{"compound": "CaHgSn intermetallic", "space_group": "Pnma", "system": "(100)-oriented surface", "method": "r²SCAN+rVV10", "work function Φ [eV]": 2.59}
{"compound": "hafnium silicide Hf7Si", "space_group": "C2/m", "method": "DFT-r2SCAN", "magnetic moment per atom [Bohr magnetons per atom]": 0.00}
{"compound": "calcium iron oxide Ca3FeO5", "space_group": "P63/mmc", "method": "DFT-r2SCAN", "bulk elastic modulus [GPa]": 126}
{"compound": "Na2RuO4", "space_group": "Fddd", "method": "DFT-r2SCAN", "heat of formation [eV/atom]": -1.41}
{"compound": "lanthanum titanium oxide LaTi15O24", "space_group": "R-3", "method": "r²SCAN+U", "ρ_calc [g/cm3]": 4.53, "signed distance to the hull of all other phases (positive above) [meV per atom]": 41}
{"compound": "Mo2Ta2SrBa3O12", "space_group": "Pn-3m", "system": "(310)-oriented surface", "method": "DFT-r2SCAN", "remark": "may be polar", "surface formation energy [J m⁻²]": 1.49}
{"compound": "copper zinc vanadium oxide CuZnV2O6", "space_group": "P-1", "method": "r²SCAN+U", "mean atomic volume [Å^3/atom]": 12.2}
{"compound": "titanium molybdenum silicide TiMo2Si", "space_group": "P42/mmc", "system": "(110)-oriented surface", "method": "DFT-r2SCAN", "surface formation energy [J m⁻²]": 2.94}
{"compound": "cobalt gold oxide Co3AuO6", "space_group": "P2/m", "method": "DFT-HSE06", "calculated band gap Eg [eV]": 2.56}
{"compound": "NaInHfGeTe6", "space_group": "C2", "system": "no spin", "method": "r²SCAN+rVV10", "mean atomic volume [Å^3/atom]": 33.3}
{"compound": "VCrB2", "space_group": "P21/m", "method": "DFT-r2SCAN", "bulk elastic modulus [GPa]": 303}
{"compound": "MnCs4As2S8", "space_group": "P-1", "method": "DFT-HSE06", "mean atomic volume [Å^3/atom]": 33.3, "experiment": "volume = 32.19 Å³/atom (293 K, diffraction)"}